{"compound": "As1 I1 Zn2", "space_group": "R3m, No. 160", "method": "r2SCAN+D3(BJ)", "remark": "doubtful: it includes the strain energy of another functional's geometry", "energy of formation [eV/atom]": -0.41}
{"compound": "Ba2 O6 Ta1 Ti1", "space_group": "P4/mmm, No. 123", "system": "under biaxial strain of +2% in the (100) plane", "method": "DFT-PBE", "density of states within about 0.2 eV of the Fermi level [states/eV per atom]": 0.258, "energy relative to the unstrained cell [meV/atom]": 10.20, "mean in-plane stress, positive in tension [GPa]": 5.915}
{"compound": "arsenopyrite-type CoSb₂", "system": "-2.4% strain applied along the [100] axis", "method": "DFT-PBEsol", "longest distance from Co to its first shell of neighbours [Å]": 2.575, "mean transverse strain [%]": 0.727}
{"compound": "Ge1 Pb2 S3", "space_group": "P3̄m1, No. 164", "system": "under biaxial strain of +1.2% in the (0001) plane", "method": "DFT-PBEsol", "energy relative to the unstrained cell [meV/atom]": 1.788, "mean in-plane stress, positive in tension [GPa]": 1.048}
{"compound": "Cl12 In1 K4 Ta1", "space_group": "R3̄m, No. 166", "system": "under biaxial strain of -3% in the (0001) plane", "method": "DFT-PBEsol", "strain normal to the (0001) plane [%]": 2.081}
{"compound": "Au1 Cu1 O2", "space_group": "P3̄m1, No. 164", "method": "PBEsol+D3", "remark": "doubtful: it includes the strain energy of another functional's geometry", "energy of formation [eV/atom]": -0.05}
{"compound": "delafossite CuInO₂", "space_group": "R3̄m, No. 166", "system": "under biaxial strain of +2.25% in the (112̄0) plane", "method": "DFT (r2SCAN)", "lowest optical phonon at the zone centre (negative if imaginary) [cm⁻¹]": 125.7}
{"compound": "ZrNiAl", "space_group": "P-62m", "method": "DFT-PBE", "density [g/cm³]": 6.089, "mean distance to the nearest neighbour [Å]": 2.587, "lattice constant a [Å]": 6.882, "lattice constant c [Å]": 3.529, "mean distance from the Zr site to its 11 nearest neighbours [Å]": 2.884, "experiment": "a = 6.915 Å (X-ray diffraction)"}
{"compound": "monoclinic AlNbO₄", "system": "-4.5% (001) biaxial strain, out-of-plane dimension fixed", "method": "DFT-PBE", "lowest optical phonon at the zone centre (negative if imaginary) [cm⁻¹]": 133.1}
{"compound": "O4 Sc1 Ta1", "space_group": "Pbcn, No. 60", "system": "keeping the AlTaO₄ lattice", "method": "DFT-PBE", "mean electron mass [m_e]": 0.89}
{"compound": "orthorhombic La₂TiO₅", "system": "-3% [100] uniaxial strain, lateral dimensions fixed", "method": "DFT-PBE", "mean electron mass [m_e]": 2.40}
{"compound": "Al2 In2 N3 P1", "space_group": "Pmm2, No. 25", "system": "+1.5% strain applied along the [100] axis", "method": "DFT (LDA)", "lattice constant a [Å]": 3.440, "lattice constant b [Å]": 3.510, "lattice constant c [Å]": 9.677, "density [g/cm³]": 5.068, "mean distance to the nearest neighbour [Å]": 2.039, "shortest distance from N to its first shell of neighbours [Å]": 1.931}